CsVO(PO4) (P212121): calculated and measured properties

Volume: calculated: r2SCAN+U 17.36 Å³/atom | experiment: 17.18 Å³/atom (296 K, diffraction)